Computed values

Task: estimate the DFT (PBEsol) result for monoclinic Ag₂Sn₂SiGeSe₈ in #5.
Answer: V/N 28.1 Å^3/atom

Experiment gives HgF2 (Fm-3m) a volume of 14.17 Å³/atom (diffraction).
Task: estimate the MACE-MPA-0 (machine-learned potential) result for tetragonal mercuric fluoride in #136.
Answer: V/N 17.7 Å^3/atom

Task: estimate the WC result for rhombohedral HfAlS₂ in #166 (remark: doubtful).
Answer: avg. Fermi velocity vF 5.668 10⁵ m/s

Q: What does DFT (r2SCAN) give for trigonal AlB₂N₂P in #156?
A: The effective mass of electrons is 0.40 m_e.